{"compound": "zirconium orthogermanate (ZrGeO4)", "space_group": "Cmmm", "system": "(010)-oriented surface, 10.0 Å slab", "method": "DFT (PBE)", "ionization energy [eV]": 7.00}
{"compound": "Zn-Cd-In compound Zn2Cd3In3", "space_group": "P1", "method": "DFT (PBEsol)", "lattice constant a [Å]": 4.451, "lattice constant b [Å]": 5.567, "lattice constant c [Å]": 7.421, "density [g/cm³]": 7.930, "mean distance to the nearest neighbour [Å]": 2.853, "mean distance from Zn to its 12 nearest neighbours [Å]": 3.131}
{"compound": "Sr-Pb compound Sr2Pb3", "space_group": "P4/mbm", "system": "(100)-oriented surface, 16.9 Å slab", "method": "MACE-MPA-0 (machine-learned potential)", "surface energy [J/m2]": 0.48}
{"compound": "Fe2GeSi", "space_group": "Pmn21", "system": "(010) surface, 16.5 Å film", "method": "MACE-MPA-0 (machine-learned potential)", "surface energy [J/m2]": 1.87}
{"compound": "rock-salt europous oxide", "system": "(110)-oriented surface, 7.0 Å slab", "method": "DFT (PBEsol)", "net magnetic moment [μB/atom]": 3.50}
{"compound": "Y3ThN4 (yttrium thorium nitride)", "space_group": "Pm-3m", "method": "DFT (PBEsol)", "bulk modulus [GPa]": 178}
{"compound": "Sr-Ga-Al compound SrGa2Al2", "space_group": "C2/m", "system": "substitutional lanthanum impurity at the strontium site, 25% La-doped", "method": "DFT (PBEsol)", "density of states within about 0.4 eV of the Fermi level [states/eV per atom]": 0.307}
{"compound": "Mg-Ag compound MgAg3", "system": "(111) surface slab, ca. 9 Å thick", "method": "PBEsol+D3", "remark": "doubtful", "density of states within about 0.2 eV of the Fermi level [states/eV per atom]": 0.475}
{"compound": "silver bismuth sulphide (AgBiS2)", "space_group": "R-3m", "system": "(11-20)-oriented surface, 8.1 Å slab", "method": "PW91", "remark": "doubtful: it includes the strain energy of another functional's geometry", "surface energy [J/m2]": 0.28}
{"compound": "Al4P3As", "space_group": "Cm", "system": "neutral Al vacancy (site 2 of 4), 32-atom cell, from the pure elements", "method": "DFT (PBEsol)", "formation energy [eV]": 5.19}
{"compound": "orthorhombic germanium(II) sulfide", "space_group": "Pnma", "system": "atomically thin sheet, 3L", "method": "rev-vdW-DF2", "remark": "doubtful", "cleavage energy [J/m2]": 0.49}
{"compound": "Co1 Ge1 Ir1 Si1", "space_group": "P21", "system": "(001)-oriented surface, 9.4 Å slab", "method": "SevenNet-0 (machine-learned potential)", "surface energy [J/m2]": 0.99}
{"compound": "TiWO5 (titanium tungsten oxide)", "space_group": "Pmn21", "system": "(100)-oriented surface, 7.6 Å slab", "method": "DFT (PBE)", "surface energy [J/m2]": 0.44}
{"compound": "Sc-Ta-Nb-Re compound ScTaNb2Re2", "space_group": "Imm2", "method": "optB88-vdW", "density of states within about 0.4 eV of the Fermi level [states/eV per atom]": 0.563}
{"compound": "Ta2Nb2C3", "space_group": "R3m", "system": "(11-20) surface, 6.2 Å film", "method": "DFT (PBE)", "work function [eV]": 3.86}
{"compound": "Pb5S3Te2", "space_group": "R-3m", "system": "(11-20) surface, 8.6 Å film", "method": "DFT (PBEsol)", "computed smallest direct gap [eV]": 1.154}
{"compound": "alpha-stannous selenide", "space_group": "Pnma", "system": "atomically thin sheet, 3L", "method": "DFT (LDA)", "ionization energy [eV]": 4.60, "observed": "SnSe (orthorhombic (GeS-type, Pnma)): ionisation energy 4.92 eV ((100) face, XPS secondary cut-off)"}
{"compound": "reidite (ZrSiO4)", "space_group": "I41/a", "system": "(001) surface, 8.0 Å film", "method": "DFT (LDA)", "computed smallest direct gap [eV]": 4.014}
{"compound": "indium monoantimonide (InSb)", "system": "(110)-oriented surface, 7.0 Å slab", "method": "PET-MAD-S 1.6 (machine-learned potential)", "surface energy [J/m2]": 0.50}
{"compound": "galena (lead monosulfide)", "space_group": "Fm-3m", "system": "(110)-oriented surface, 8.3 Å slab", "method": "DFT (PBE)", "remark": "doubtful: it includes the strain energy of another functional's geometry", "surface energy [J/m2]": 0.25}
{"compound": "PbSn3O8 (lead tin oxide)", "space_group": "Cmmm", "method": "SevenNet-0 (machine-learned potential)", "volume [Å³/atom]": 13.1}
{"compound": "Sb2 Se5 Sn2", "space_group": "Cm", "system": "(010)-oriented surface, 8.9 Å slab", "method": "DFT (LDA)", "remark": "doubtful: it includes the strain energy of another functional's geometry", "surface energy [J/m2]": 0.31}
{"compound": "I1 P1 Zr1", "space_group": "P3m1", "method": "r2SCAN+rVV10", "remark": "without LO-TO splitting", "highest zone-center phonon frequency [cm-1]": 318}
{"compound": "Fe-Ni compound Fe2Ni", "space_group": "P-3m1", "system": "(0001)-oriented surface, 12.1 Å slab", "method": "revPBE", "remark": "doubtful: it includes the strain energy of another functional's geometry", "surface energy [J/m2]": 1.94}
{"compound": "Cd2SSe", "space_group": "R-3m", "system": "neutral Se vacancy, 28-atom cell", "method": "DFT (PBE)", "density of states within about 0.4 eV of the Fermi level [states/eV per atom]": 0.123}
{"compound": "Ge2 S5 Sc2", "system": "substitutional nitrogen impurity at the sulfur site (next to 6 Ge) in a sheet, 5% N-doped", "method": "DFT (PBE)", "height between the outermost atoms [Å]": 12.26, "mean distance from the doped site to its 6 nearest neighbours [Å]": 2.498, "change in area per atom [%]": -0.548}
{"compound": "Ag-Pb compound AgPb", "space_group": "Pm-3m", "system": "(110)-oriented surface, 10.3 Å slab", "method": "revPBE", "remark": "doubtful: it includes the strain energy of another functional's geometry", "surface energy [J/m2]": 0.34}
{"compound": "KSn2Cl5 (potassium tin chloride)", "space_group": "I4/mcm", "method": "DFT (r2SCAN)", "volume [Å³/atom]": 28.3}
{"compound": "CdI2-type iron diiodide", "system": "atomically thin sheet, thickness 1 layer", "method": "DFT (r2SCAN)", "remark": "not the ground state", "work function [eV]": 4.98}
{"compound": "diamond cubic Si", "space_group": "Fd-3m", "method": "PBE0", "computed band gap [eV]": 1.89, "observed": "band gap 1.12 eV (298 K, undoped)"}
{"compound": "AuAgTe4 (gold silver telluride)", "space_group": "P2/c", "system": "substitutional sulfur impurity at the tellurium site (3-fold site), 1 of 16 replaced", "method": "DFT (PBEsol)", "remark": "doubtful: the reference from which the result counts may be unsound", "lattice constant a [Å]": 8.777, "lattice constant b [Å]": 4.372, "lattice constant c [Å]": 10.02, "change in volume per atom [%]": 0.094}
{"compound": "Nb-W-Mo compound Nb2W2Mo", "space_group": "Cm", "method": "PET-OMat-S (machine-learned potential)", "formation energy [eV/atom]": -0.05}